DFT results

HSE06 hybrid DFT gives Mg4VPAs6 in Cm, no. 8 (remark: doubtful) a hole mass (harmonic mean over directions) of 0.652 m_e.
r2SCAN meta-GGA gives Cs2KSc3Te6 in C2/m, no. 12 a static dielectric constant of 14.5.
DFT (PBEsol) predicts that Fe3Co4Ge in P4/mmm, no. 123 (under 8 GPa) has a density of states within about 0.2 eV of the Fermi level of 0.790 states/eV per atom, a spin polarisation near the Fermi level of -52.84 % and a largest spin moment on one atom of 2.755 μB.
r²SCAN+D3(BJ) predicts that TaVPt6 in Cmmm, no. 65 has a volume of 15.0 Å³ per atom.
r2SCAN meta-GGA predicts that alpha-SnS in Pnma has a volume of 25.5 Å³ per atom. Measurements on it find a volume of 24.31 Å³/atom (diffraction).
PET-OMat-S (machine-learned potential) predicts that CsK3AuCl3 in Pm-3m, no. 221 ((111)-plane biaxial strain: -1.5%) has an energy relative to the unstrained cell of 1.062 meV/atom and a mean in-plane stress, positive in tension of -0.298 GPa.
r2SCAN meta-GGA gives SrPtTeO6 in P312, no. 149 ((0001)-plane biaxial strain: -3%) (remark: without LO-TO splitting) a highest zone-center phonon frequency of 691 cm⁻¹.
r2SCAN meta-GGA predicts that InHgBi2P2 in Pm (on the lattice of InHgBi2As2) (remark: without LO-TO splitting) has a highest zone-center phonon frequency of 218 cm⁻¹.